First-principles data

According to PBE0, neutral lithium at an interstitial site in GaAl2N3 in P3m1 (24-atom host supercell) (remark: doubtful) has a total spin magnetic moment of the cell of 0.000 μ_B and a largest single-site spin moment (m_max) of 0.000 μ_B.

At the PET-MAD-S 1.6 (machine-learned potential) level, ordered Hf0.5Ti0.5Ge in Amm2 shows a bulk elastic modulus of 119 GPa.

At the DFT (LDA) level, a 2D sheet of 1T-TiSe2 (1L) shows an electronic DOS in a window of about ±0.2 eV centered on the Fermi energy of 0.318 states/eV per atom.

At the DFT-PBEsol level, Pt3PdGe2Si2 in Pm shows a lattice constant a of 5.727 Å, a unit-cell parameter b of 3.585 Å and a lattice constant c of 6.029 Å.

At the PBE+D3(BJ) level, ordered Mo0.5W0.5Se2 in P-6m2 shows a computed widest DOS gap near the Fermi level EF of 0.791 eV and a computed occupied-unoccupied gap of 0.791 eV. In experiments on Mo0.5W0.5Se2 (monolayer, P63/mmc), the optical gap is 1.65 eV (monolayer, 12 K, photoluminescence).

At the PET-MAD-S 1.6 (machine-learned potential) level, the (110) surface of AuSn4 in Ccce (5.7 Å film) shows a surface energy per unit area of 0.3 J/m^2.

According to DFT-PBEsol, hexagonal-diamond Ge (10-10) (6.9 Å layer with hydrogen surface passivation) has an ionization potential of 4.4 eV.

At the PET-OMat-S (machine-learned potential) level, SbVSe4 in P2/m (remark: doubtful: it includes the strain energy of another functional's geometry) shows a formation energy per atom of -0.4 eV per atom.

According to DFT-PBE, rutile-type SiO2 (100) (thickness t = 8.5 Å) has an ionization potential of 8.6 eV. In the lab, SiO2 (amorphous) shows an ionisation energy of 9.4 eV.

According to MACE-MPA-0+D3(BJ) (machine-learned potential), B1 ZnO (110) (thickness t = 9.2 Å) has a surface energy per unit area of 1.8 J/m^2.

At the DFT (LDA) level, Si4C in I-4m2 shows an electronic DOS in a window of about ±0.2 eV centered on the Fermi energy of 0.104 states/eV per atom.

According to DFT (LDA), CuBi2 (101) in I4/mcm (thickness t = 8.8 Å) (remark: doubtful: it includes the strain energy of another functional's geometry) has a surface energy per unit area of 0.4 J/m^2.